First-principles data

Q: What does PBE+D3(BJ) give for In3GaSe4 (space group P3m1) (remark: without LO-TO splitting)?
A: The highest-frequency Γ mode without LO–TO splitting is 257 cm⁻¹.

Task: estimate the GGA-PBEsol result for tungsten molybdenum silicide (WMo₂Si₆) (space group #21) (+0.8% uniaxial strain along [010]).
Answer: E_strain 0.968 meV per atom and tension-positive uniaxial stress 3.011 GPa

Q: What does PET-OMat-S (machine-learned potential) give for alpha-NiS (space group P63/mmc) (+2.4% biaxial strain in the (0001) plane, other dimensions held)?
A: The E_strain is 13.02 meV per atom and the half-trace of the in-plane stress tensor (compression negative) is 6.109 GPa.

Q: What does PET-OMat-S+D3(BJ) (machine-learned potential) give for HfSn3Se8 (space group P-3m1) (-2.4% biaxial strain in the (0001) plane)?
A: The E_strain is 12.24 meV per atom and the half-trace of the in-plane stress tensor (compression negative) is -3.250 GPa.

Q: What does LAK give for indium lead silicide (InPbSi) (space group #194) (on the lattice of LiPbSi)?
A: The computed band gap Eg is 0.00 eV.

Task: estimate the GGA-PBE result for nickel cadmium zinc oxide (NiCdZnO₃) (space group #44).
Answer: net magnetization 0.34 Bohr magnetons per atom

Task: estimate the WC result for strontium zirconium tin oxide (Sr₂ZrSnO₆) (space group #123).
Answer: computed direct gap Eg,dir 3.740 eV

Q: What does GGA-PBEsol give for intermetallic FePt₂Ni₂ (space group #44)?
A: The computed band gap Eg is 0.00 eV.

Q: What does GGA-PBEsol give for intermetallic TaNb₃Co₈ (space group #156) (spins ferromagnetic)?
A: The a is 4.701 Å, the cell length c is 7.646 Å, the D_calc is 10.57 g/cm^3 and the mean nearest-neighbor separation is 2.471 Å.

Q: What does GGA-PBEsol give for Al3Nb3C4 (space group P3m1) (remark: doubtful: the average over energy may be far from the value at the Fermi level itself, and can even change the other way)?
A: The DOS within ~0.2 eV of EF is 0.571 states/eV per atom.

Task: estimate the WC result for zirconium vanadium hafnium silicide (ZrV₂HfSi₄) (space group #25) (at 4 GPa).
Answer: computed band gap Eg 0.00 eV

Task: estimate the LDA result for intermetallic PtCu₂Al₃ (space group #42) (remark: doubtful: it includes the strain energy of another functional's geometry).
Answer: heat of formation -0.34 eV per atom

Q: What does PBE+D3 give for Ag₅PS₄Cl₂ (space group #38) (+2% uniaxial strain along [001])?
A: The average electron effective mass is 0.24 m_0.

Task: estimate the PET-OMat-S (machine-learned potential) result for Eu2CrMnAs4 (space group Imm2).
Answer: lowest optical-branch frequency at the BZ center (negative for an imaginary mode) -114.0 cm⁻¹

Task: estimate the LDA result for PdCrO2 (space group C2/m).
Answer: net magnetization 0.00 Bohr magnetons per atom

Q: What does GGA-PBEsol give for molybdenum niobium titanium oxide (MoNbTi₂O₈) (space group #12)?
A: The a is 9.439 Å, the lattice constant b is 5.846 Å, the cell length c is 4.721 Å, the D_calc is 5.260 g/cm^3, the mean nearest-neighbor separation is 1.970 Å and the conventional unit cell angle β is 91.39 °.

Task: estimate the PBE+D3 result for K₂TeOF₄ (space group #63) (at 4.5 GPa).
Answer: average electron effective mass 2.02 m_0

Task: estimate the SevenNet-0 (machine-learned potential) result for Pt₃PdGeSi₃ (space group #6) (remark: without LO-TO splitting).
Answer: highest-frequency Γ mode without LO–TO splitting 340 cm⁻¹

Q: What does PBE0@PBE give for a sheet of SnSb2Te4?
A: The CBM depth below vacuum is 3.82 eV.

Q: What does PW91 give for intermetallic Li₂In₃Sn₂Pb (space group #47) (+0.75% biaxial strain in the (001) plane)?
A: The DOS(EF) is 0.440 states/eV per atom and the half-trace of the in-plane stress tensor (compression negative) is 0.126 GPa.

Q: What does SevenNet-0 (machine-learned potential) give for Sc₃C₂F (space group #164)?
A: The heat of formation is -1.42 eV per atom.

Q: What does LDA give for h-ScN (space group P63/mmc)?
A: The V/N is 12.9 Å³ per atom.
When ScN (Fm-3m) is measured, the volume is 11.39 Å³/atom (diffraction).

Q: What does PBEsol+D3(BJ) give for 1T-SnSSe (-1.6% biaxial strain in the (0001) plane)?
A: The computed direct gap Eg,dir is 1.304 eV.

Task: estimate the PBE+rVV10L result for intermetallic LiRh (space group #187).
Answer: V/N 13.2 Å³ per atom